Simulation summary

FeSrSb2O6 (space group No. 146), on the lattice of CaFeSb2O6 by MACE-MPA-0 (machine-learned potential) → C44 43.49 GPa, Voigt-Reuss-Hill Poisson ratio ν_VRH 0.344, speed of sound (longitudinal, polycrystalline) 4.706 km s⁻¹, transverse wave speed c_T in a polycrystalline solid 2.294 km s⁻¹, Debye temperature Θ_D from the average sound velocity 320.8 K
NiAs-type magnesium telluride (space group No. 194) by TASK → hole effective mass (harmonic mean over directions) 0.388 mₑ
AlGa2InP4 (space group No. 82) by GGA-PBEsol → cell volume per atom 21.4 Å³/atom
ScCs2Br5 (space group No. 123), on the lattice of Cs2ScCl5 by r²SCAN → Voigt–Reuss–Hill shear modulus 10.97 GPa, VRH Young's modulus 28.57 GPa, C11 38.94 GPa, C12 7.29 GPa, C13 15.13 GPa
calcium orthovanadate (space group No. 12), -2.25% uniaxial strain along [010], other dimensions held by HSE → theoretical band-gap energy 5.05 eV [experiment: unstrained Ca3V2O8 (R3c): band gap = 3.55 eV (powder, UV-vis diffuse reflectance)]
Pb2CaNSb (space group P4/mmm) by PET-OMat-S (machine-learned potential) → Voigt–Reuss–Hill shear modulus 22.60 GPa, VRH Young's modulus 59.62 GPa, C11 79.87 GPa, C12 39.37 GPa, C13 37.81 GPa, C33 107.8 GPa
PtNbTa (space group No. 69) by r²SCAN-L → electronic DOS in a window of about ±0.2 eV centered on the Fermi energy 0.851 states/eV per atom
LaZrNbO6 (space group P-31c), on the lattice of LaTiNbO6 by r²SCAN → electron band mass 1.73 mₑ
Ga2Ti6O (space group No. 225) by SevenNet-0 (machine-learned potential) → speed of sound (longitudinal, polycrystalline) 5.793 km s⁻¹, transverse wave speed c_T in a polycrystalline solid 2.405 km s⁻¹, Debye temperature Θ_D from the average sound velocity 328.1 K
MnIn3Mg2S8 (space group No. 166) by CHGNet 0.3.0 (machine-learned potential) → cell volume per atom 22.1 Å³/atom
wurtz-stannite HgAg2GeS4 (space group No. 31) by MACE-MPA-0 (machine-learned potential) → cell volume per atom 23.9 Å³/atom
Cu2Cr (space group No. 139) by WC → theoretical band-gap energy 0.00 eV
Zn2BaAs2 (space group No. 164) by r²SCAN-L → cell volume per atom 24.1 Å³/atom [experiment: Zn2BaAs2 (Pnma): volume = 23.19 Å³/atom (diffraction)]
AgGe2P3 (space group Imm2) by GGA-PBEsol (remark: without LO-TO splitting) → ω_max(Γ) 393 cm⁻¹
ScNaTe2 (space group No. 166) by evGW0@r²SCAN → theoretical minimum direct band gap 2.928 eV
Rh7Si (space group No. 225) by PET-OMat-S (machine-learned potential) (remark: without LO-TO splitting) → ω_max(Γ) 274 cm⁻¹